crystal, space group, case, theory, remark, highest optical phonon frequency at Γ [cm^-1], observed
Ra2ZnSeO6, Fm-3m, -, HISS, without LO-TO splitting, 691, -
Be2Cd3Se5, R3m, -, r2SCAN, without LO-TO splitting, 550, -
ZrTe (zirconium monotelluride), Fm-3m, -, PBEsol, without LO-TO splitting, 164, -
cubic gallium nitride, -, at 12 GPa, r2SCAN, without LO-TO splitting, 590, GaN (F-43m) at ambient pressure: highest zone-centre phonon 552 cm⁻¹